formula & symmetry & case & theory & result & expt. \\
\hline
Al1 Cd1 In1 Te4 & I$\bar{4}$ & - & HSE06+D3 & theoretical E$_g$^dir 1.73 eV; density 5.70 g cm⁻³ & - \\
Y5Pb3 & P63/mcm & (0001) surface & DFT-PBE & work function φ 2.74 eV & - \\
silicon (111) surface strained by +0.5% with hydrogen on two-thirds of its sites and bromine on the rest & - & - & DFT-PBEsol & surface grafting energy -0.255 eV per site & - \\
Ba1 Cu2 La2 O6 & I4/mmm & - & DFT-r2SCAN & ΔE$_f$ -2.49 eV atom⁻¹ & - \\
Ba–As pair in the 30 nm Ga$_{24}$In$_{12}$N$_{36}$ layer & - & - & VASP (PBE+U) & energy of the defect level above the VB edge 1.467 eV; capture barrier for electrons 0.0149 eV & - \\
tetragonal SnF$_2$ & - & - & DFT-HSE06 & theoretical band gap 4.21 eV & - \\
In1 S2 Sc1 & R$\bar{3}$m & - & DFT-r2SCAN & total magnetic moment per atom 0.00 μB per atom & - \\
F6 Pb1 Zn1 & R$\bar{3}$ & against: GaN & DD-RSH-CAM & theoretical band gap energy E$_g$ from DD-RSH-CAM 7.45 eV & - \\
O10 Sb1 Ta1 V2 & P2$_1$/c & - & DFT-HSE06 & theoretical band gap 4.13 eV & - \\
Ba2 Ce1 O4 & Pbam & - & DFT-r2SCAN & density 6.12 g cm⁻³; ΔE vs. competing phases -11 meV atom⁻¹; cohesive energy 6.02 eV atom⁻¹ & - \\
MgCuGe & P4/nmm & (101) surface & DFT-PBE & work function φ 3.59 eV & - \\
(0001) face of ruthenium after addition of 1 oxygen, 2 ruthenium and 1 hydrogen atoms (structure no. 190529) & - & - & our DFT code (PBEsol) & E − E$_{initial}$ -0.92 eV & - \\
Al2 S4 Sr1 & I$\bar{4}$ & - & an estimate of Eu²⁺'s light (r2SCAN+U ΔSCF and a learned potential's force constants) & estimated Eu²⁺ Stokes shift 0.15 eV; estimated spectral width of the luminescence band of divalent europium at 300 K 152 meV & - \\
Ge(iPr)Cl2(N(C(C)C)C(C)CF), 400 °C & - & - & our DFT code (PBE-D3) & reaction energy on oxide -0.51 eV; log₁₀(selectivity for oxide) 1.24; common logarithm of the pressure–time product needed to coat the hole, in Pa·s 3.21 & - \\
Ca2Ir2Si & C2/c & - & DFT-r2SCAN & volume per atom 20.2 A^3/atom & volume 20.21 Å³/atom (diffraction) \\
SrPd6Sn & P4/mmm & - & DFT-r2SCAN & density 10.13 g cm⁻³; ΔE vs. competing phases 90 meV atom⁻¹; cohesive energy 4.14 eV atom⁻¹; electronic DOS g(E$_F$) 0.32 per eV per atom & - \\